1. trigonal MgBa2F6 (P-3m1, no. 164), (01-11) face: r²SCAN specific surface energy 0.58 J m⁻²
2. orthorhombic ordered Zr0.25Ti0.75 (Pmmn, no. 59), (111) face: r²SCAN specific surface energy 2.09 J m⁻²
3. tetragonal FeNi2F6 (P42/mnm, no. 136): r²SCAN+U max. atomic moment 3.47 μ_B, saturation magnetic polarisation Js 0.00 T, energy of the lowest non-ferromagnetic order relative to the ferromagnetic state -20 meV per magnetic atom
4. orthorhombic titanium(III) oxide (Pnma, no. 62): r²SCAN+U formation enthalpy -3.06 eV atom⁻¹; vs lab value: Ti2O3 (β, R-3c): formation enthalpy -1520.9 kJ/mol (298 K)
5. cubic RuVLiSi (F-43m, no. 216): r²SCAN, Reuss's bound at 300 K bulk modulus (Reuss bound) at room temperature calculated with r²SCAN 184.0 GPa
6. spinel zinc rhodium oxide: r²SCAN, at 300 K with vibrations mean atomic volume at room temperature (r²SCAN, lattice vibrations included) 11.15 Å^3/atom; vs lab value: volume 11.12 Å³/atom (diffraction)
7. monoclinic RuN3F2 (C2/m, no. 12): r²SCAN+rVV10 density 3.49 g/cm^3, signed distance to the hull of all other phases (positive above) 5 meV per atom, cohesive energy Ec 4.66 eV atom⁻¹
8. rhombohedral Bi3PbIn3Ni7Zr6Th (R3, no. 146): r²SCAN+rVV10 formation enthalpy -0.55 eV atom⁻¹
9. Sr2PaP3 (C2/m): r²SCAN ion-clamped dielectric constant 10.17
10. LuScO3 (R-3), temperature: 300, mass of: Sc, mass: 175.0: Boltzmann equation in PET-MAD, on a structure that the potential relaxed and DFT didn't, with Sc's mass set to 175 average lattice thermal conductivity at room temperature from the Boltzmann transport equation (machine-learned potential, mass of one element changed) 12.29 W/m·K, lattice thermal conductivity along the most conductive direction at room temperature from the Boltzmann transport equation (machine-learned potential, atomic mass of one element changed) 12.33 W/m·K, Boltzmann-transport lattice thermal conductivity κl along the poorest-conducting direction at room temperature from a machine-learned force field after mass substitution on one element 12.20 W/m·K, ratio of κph along the most conductive direction to that along the least conductive at room temperature with one element assigned a different mass (Boltzmann transport, ML force field) 1.01, isotopically pure κ_lat at room temperature (orientational average, phonon BTE, machine-learned force field, mass substitution on one element) 12.29 W/m·K, phonon ⟨Γ/ω⟩ at room temperature (MLIP, BTE, modified mass for one element) 1.90 %
11. monoclinic CrCaP2O7 (Cc, no. 9): r²SCAN+U atomic volume 12.3 Å^3/atom; vs lab value: CrCaP2O7 (P-1): volume 11.85 Å³/atom (diffraction)
12. monoclinic Au2AgNa2KSe3 (C2/m, no. 12): r²SCANh calculated lowest direct bandgap 2.91 eV, calculated SOC-corrected band gap 2.82 eV, density 5.34 g/cm^3, signed distance to the hull of all other phases (positive above) 46 meV per atom
13. monoclinic InZnCdSbTe2 (Cc, no. 9), bands: hse06, direction: fastest, kelvin: 300, field: 100, length: 50: ensemble Monte Carlo (on r²SCAN's valleys corrected by HSE06) peak electron drift velocity 1.47 10⁷ cm/s, applied field needed to bring electrons to 90% of their highest drift velocity 5.4 kV/cm, field strength at which the electron drift velocity vd peaks 7.2 kV/cm, percentage fall in electron velocity from its maximum on doubling the field 25 %, electron drift velocity at 100 kV/cm 0.46 10⁷ cm/s, average electron energy at 100 kV/cm 0.757 eV
14. MgAuZn2 (F-43m): G0W0 from r²SCAN excited-electron lifetime at 2 eV from one-shot GW 14.9 fs, electron IMFP at 2 eV (G0W0) 18.9 nm, electron IMFP at 5 eV (G0W0) 3.8 nm, hot-hole lifetime at 2 eV (G0W0) 12.5 fs, G0W0 hole inelastic mean free path at 2 eV 14.8 nm
15. SrHfSnS4 (Pnma): TASK excess of the minimum direct energy gap over Eg (DFT, TASK functional) 0.00 eV
16. Mo5P4Te2 (R3m): r²SCAN+D4 bulk elastic modulus 88 GPa